Simulation summary

| compound | space group | case | theory | remark | result | experiment |
|---|---|---|---|---|---|---|
| Ga2SiSe | I-42d | - | r²SCAN | - | E_f -0.31 eV atom⁻¹ | - |
| Ag₃Al | No. 15 | neutral Ag-site vacancy (V_{Ag}) (next to 9 Ag and 3 Al), calculated in a cell of 32 atoms | r2SCAN+D4 | - | electronic DOS in a window of about ±0.4 eV centered on the Fermi energy 0.282 states/eV per atom | - |
| Sn (tin) | No. 194 | (0001) slab, d_slab = 3.8 Å, hydrogen termination | PBEsol | - | calculated energy gap 0.65 eV | bulk Sn (α (gray tin), Fd-3m): band gap 0.0 eV (zero-gap) |
| Pd₃Ni₃GeSi₂ | No. 157 | Ga at the Si position (Ga_{Si}), substitution level 1/6 | PBEsol | - | energy of substitution 0.47 eV | - |
| HgAlSCl | P3m1 | (11-20) surface, 3.6 Å film | HSE06 | - | calculated minimum direct energy gap 3.273 eV | - |
| Mg₂ScSbO₆ | No. 146 | neutral O-site vacancy (V_{O}) (site 2 of 2), calculated in a cell of 40 atoms | GW (G₀W₀@r2SCAN) | - | calculated widest DOS gap near the Fermi level E_F 4.205 eV; calculated HOMO-LUMO gap 4.205 eV | - |
| CaPt3P | I4mm | neutral Ca interstitial, 25-atom cell, from the pure elements | HSE06 | doubtful: it includes the strain energy of another functional's geometry | defect formation energy 2.34 eV | - |
| Mn3N2 | R-3c | (0001) surface, 6.8 Å film | LDA | - | electronic DOS in a window of about ±0.2 eV centered on the Fermi energy 0.763 states/eV per atom; DOS spin polarization near E_F 18.23 %; maximum site-projected spin moment 2.641 Bohr magnetons | - |
| (0001)-oriented Au₂Ag₃ surface | No. 166 | 11.8 Å thick | HSE06 | - | calculated energy gap 0.00 eV | - |
| PbO (lead(II) oxide) | No. 19 | (010) slab, 8.2 Å thick | MACE-MPA-0 (machine-learned potential) | doubtful: a label or description may not fit the structure that was computed | γ_surf 0.18 J m-2 | - |
| AgInHfS4 | Imma | neutral Hf vacancy, 56-atom cell, from the pure elements | MS-B86bl | doubtful: it includes the strain energy of another functional's geometry | defect formation energy 8.58 eV | - |
| RhCo3 | P4/mmm | - | PBEsol | - | E_f 0.07 eV atom⁻¹ | - |
| Ca₂IrRhGe₄ | No. 38 | Bi at the Ge position (Bi_{Ge}) (next to 1 Ge, 2 Ir and 1 Rh), substitution level 1/16 | HSE06 | doubtful: it includes the strain energy of another functional's geometry | energy of substitution 0.63 eV | - |
| Cs₂TeO₂F₄ | No. 12 | N at the O position (N_{O}), substitution level 1/8 | r2SCAN+D3(BJ)-ATM | - | net μ_spin per cell 1 Bohr magnetons; maximum site-projected spin moment 0.727 Bohr magnetons | - |
| CaRhGe₂ | No. 12 | neutral Ge on the Rh site (Ge_{Rh}), 32-atom simulation cell, with respect to the elemental phases | PET-OMAD-S (machine-learned potential) | - | defect formation energy 1.16 eV | - |
| (101)-oriented NbAu₄ surface | No. 139 | 8.6 Å thick | HSEsol | - | electronic DOS in a window of about ±0.2 eV centered on the Fermi energy 0.417 states/eV per atom | - |
| FeCoPt₅Ni₃ | No. 8 | - | r²SCAN | doubtful: it includes the strain energy of another functional's geometry | E_f -0.20 eV atom⁻¹ | - |
| (110)-oriented Ag₃CuAl₃ surface | No. 107 | 8.4 Å thick | r²SCAN | doubtful: the k-mesh, or the interpolation on it, may be too coarse | vacuum work function 4.46 eV | - |
| BiGaTeO₆ | No. 149 | - | DD-PBE0 | - | calculated widest DOS gap near the Fermi level E_F 3.990 eV; calculated HOMO-LUMO gap 3.990 eV | band gap 3.49 eV (298 K, UV-vis diffuse reflectance) |
| Ca₂NbN₃ | No. 15 | - | r²SCAN | - | θ_D^el 497.7 K | - |
| (0001)-oriented MoZn₃ surface | No. 194 | 11.1 Å thick | r2SCAN+D3(BJ)-ATM | - | vacuum work function 4.57 eV | - |
| Ni₂B (dinickel boride) | No. 225 | (110) slab, 8.5 Å thick | r²SCAN | - | γ_surf 2.30 J m-2 | - |
| ordered Mg₀.₈Zn₀.₂S₀.₂Te₀.₄Se₀.₄ | No. 1 | - | PBEsol+D3(BJ) | - | m_h* (harmonic average over directions) 0.520 mₑ; median photon energy of the optical transitions 5.284 eV | - |
| ordered In₀.₂₅Ga₀.₇₅P₀.₇₅Sb₀.₂₅ | No. 8 | - | PET-OMAD-S (machine-learned potential) | - | cell volume per atom 23.4 Å³ per atom | - |